Simulation summary

crystal; symmetry; theory; V/N [Å^3/atom]; expt.
Os2VGa; Fm-3m, #225; r²SCAN; 14; -
Bi4MgS7; Cm, #8; r2SCAN+rVV10; 25; -
Zn2SbN3 (zinc antimony nitride); Imm2, #44; r2SCAN+rVV10; 13; -
KSi2P3; C2/c, #15; r²SCAN; 23; volume = 22.44 Å³/atom (296 K, diffraction)
RbPdGa4Ge2; P4/mmm; r2SCAN+rVV10; 20; -
Cd4Nb3SbO14; R-3m, #166; r²SCAN; 13; -
Ag4ScSn3Te8; R-3m, #166; r²SCAN; 28; -
Sc3HfN; P-3m1, #164; r²SCAN; 19; -
HgIn2SnP4; I-4; PBEsol; 25; -
Pr2Tm3Ru2; C2/c, #15; r²SCAN; 26; -
Cs2Rb2PdTe2Cl2; Cmcm, #63; r2SCAN+rVV10; 34; -
CaZrTeO6; P312, #149; r²SCAN; 14; -